DFT results

| compound | symmetry | case | experimental value | theory | remark | result |
|---|---|---|---|---|---|---|
| Ga5Al3TeSe7 | P3m1 | - | - | DFT-LDA | - | calculated widest gap in the density of states around E$_F$ 0.364 eV; calculated energy gap between occupied and unoccupied states 0.364 eV |
| kesterite Cu2ZnSnSe4 | I-4 | W substituting for Sn, 1 in 5 | undoped Cu2ZnSnSe4 (I-4): band gap 1.04 eV | M05-2X | - | calculated widest gap in the density of states around E$_F$ 3.533 eV; calculated energy gap between occupied and unoccupied states 3.533 eV; net μ$_{spin}$ per cell 2 μ_B; largest on-site spin moment 1.625 μ_B |
| hexagonal zinc metatitanate | - | - | band gap 3.1 eV | DD-RSH-CAM | - | calculated widest gap in the density of states around E$_F$ 6.192 eV; calculated energy gap between occupied and unoccupied states 6.192 eV |
| dimagnesium silicate | Cmc2$_1$, No. 36 | substitutional Cr on the Mg site (Cr$_{\mathrm{Mg}}$) (4-fold site), substitution level 1/12 | undoped Mg2SiO4 (forsterite, Pnma): optical gap 7.5 eV (single crystal, onset of absorption, possibly excitonic, band gap may be higher, optical transmission) | RS-DDH | - | calculated widest gap in the density of states around E$_F$ 5.583 eV; calculated energy gap between occupied and unoccupied states 5.583 eV; net μ$_{spin}$ per cell 4 μ_B; largest on-site spin moment 3.270 μ_B |
| SrCa2ZnO4 | Cmcm | Hg substituting for Zn, 1 in 4 | - | HSEsol | - | calculated widest gap in the density of states around E$_F$ 3.703 eV; calculated energy gap between occupied and unoccupied states 3.703 eV |
| In4S2Se3Te | - | neutral Se vacancy (site 2 of 3) in a sheet, 20-atom cell | - | hybrid DFT (HSE06) | - | calculated widest gap in the density of states around E$_F$ 1.129 eV; calculated energy gap between occupied and unoccupied states 1.129 eV |
| B1 strontium monosulfide | - | - | band gap 4.3 eV (rock salt, indirect) | hybrid DFT (HSE06) | - | calculated widest gap in the density of states around E$_F$ 3.464 eV; calculated energy gap between occupied and unoccupied states 3.464 eV |
| Ge$_3$PO$_4$F$_3$ | P1, No. 1 | neutral vacant O site (Va$_{\mathrm{O}}$) (site 2 of 4), 33 atoms per supercell | - | TPSSh | - | calculated widest gap in the density of states around E$_F$ 4.371 eV; calculated energy gap between occupied and unoccupied states 4.371 eV |
| YSc$_4$AlN$_6$ | Pm, No. 6 | neutral Y-on-Sc antisite (Y$_{\mathrm{Sc}}$) (site 1 of 4), 24 atoms per supercell | - | HISS | - | calculated widest gap in the density of states around E$_F$ 1.795 eV; calculated energy gap between occupied and unoccupied states 1.795 eV |
| yttrium monoaluminate | Pnma, No. 62 | substitutional Sn on the Y site (Sn$_{\mathrm{Y}}$), substitution level 1/8 | - | DSH | - | calculated widest gap in the density of states around E$_F$ 3.037 eV; calculated energy gap between occupied and unoccupied states 2.340 eV; net μ$_{spin}$ per cell 1 μ_B; largest on-site spin moment 0.451 μ_B |
| In2S3 | R-3c | - | In2S3 (β, I41/amd): band gap 2.0 eV | RS-DDH | - | calculated widest gap in the density of states around E$_F$ 1.383 eV; calculated energy gap between occupied and unoccupied states 1.383 eV |
| orthorhombic strontium tin oxide | Pnma, No. 62 | substitutional In on the Sr site (In$_{\mathrm{Sr}}$), substitution level 1/8 | undoped SrSnO3 (Pnma): band gap 4.1 eV | DFT (r2SCAN) | - | calculated widest gap in the density of states around E$_F$ 2.145 eV; calculated energy gap between occupied and unoccupied states 0.000 eV |
| In4AlP4Sb | I-4m2 | - | - | DD-RSH-CAM+SOC | - | calculated widest gap in the density of states around E$_F$ 0.763 eV; calculated energy gap between occupied and unoccupied states 0.763 eV |
| BaNbO3 | P63/mmc | - | - | M08-SO | doubtful | calculated widest gap in the density of states around E$_F$ 3.526 eV |
| Ba3Zr2TiO9 | P-3m1 | Rb substituting for Ba (site 2 of 2), 1 in 9 | - | hybrid DFT (HSE06) | - | calculated widest gap in the density of states around E$_F$ 3.988 eV; calculated energy gap between occupied and unoccupied states 0.000 eV; largest on-site spin moment 0.059 μ_B |
| H$_2$MnOCl$_2$ | Pnma, No. 62 | substitutional P on the O site (P$_{\mathrm{O}}$), 25% P substitution | - | hybrid DFT (HSE06) | doubtful: the moment doesn't fit the electron count, so bands are partly filled on this k-mesh | calculated widest gap in the density of states around E$_F$ 1.061 eV; calculated energy gap between occupied and unoccupied states 0.000 eV; net μ$_{spin}$ per cell 19.67 μ_B; largest on-site spin moment 4.584 μ_B |
| Pb$_2$SSe | Pm, No. 6 | neutral vacant Pb site (Va$_{\mathrm{Pb}}$) (site 1 of 6), 24 atoms per supercell | undoped PbS0.5Se0.5 (alloy, Fm-3m): band gap 0.33 eV (300 K) | DFT (r2SCAN) | - | calculated widest gap in the density of states around E$_F$ 0.812 eV; calculated energy gap between occupied and unoccupied states 0.000 eV |
| ilmenite-type zinc metagermanate | - | substitutional As on the Zn site (As$_{\mathrm{Zn}}$), substitution level 1/8 | - | TASK | - | calculated widest gap in the density of states around E$_F$ 3.226 eV; calculated energy gap between occupied and unoccupied states 0.000 eV |
| lanthanum orthoniobate | P2/c, No. 13 | - | LaNbO4 (monoclinic fergusonite, C2/c): band gap 4.35 eV (powder, UV-vis diffuse reflectance) | hybrid DFT (HSE06) | - | calculated widest gap in the density of states around E$_F$ 4.913 eV; calculated energy gap between occupied and unoccupied states 4.913 eV |
| La2ZnPtO6 | P21/c | S substituting for O (site 3 of 3), 1 in 24 | - | r2SCAN0+SOC | - | calculated widest gap in the density of states around E$_F$ 4.124 eV; calculated energy gap between occupied and unoccupied states 4.124 eV |
| BaSb$_2$Al$_2$O$_7$ | R32, No. 155 | substitutional Ga on the Al site (Ga$_{\mathrm{Al}}$), substitution level 1/8 | - | HSE03 | - | calculated widest gap in the density of states around E$_F$ 4.204 eV; calculated energy gap between occupied and unoccupied states 4.204 eV |
| MgCdSTe | P3m1 | neutral O interstitial, 36-atom cell | - | HISS | - | calculated widest gap in the density of states around E$_F$ 1.936 eV; calculated energy gap between occupied and unoccupied states 1.936 eV |
| BaPt$_4$As$_6$ | C2/c, No. 15 | - | - | SCAN | - | calculated widest gap in the density of states around E$_F$ 0.335 eV; calculated energy gap between occupied and unoccupied states 0.335 eV |
| Mg2Cd4SSe5 | Pm | Te substituting for Se (site 1 of 5), 1 in 10 | - | DFT-LDA | - | calculated widest gap in the density of states around E$_F$ 0.988 eV; calculated energy gap between occupied and unoccupied states 0.988 eV |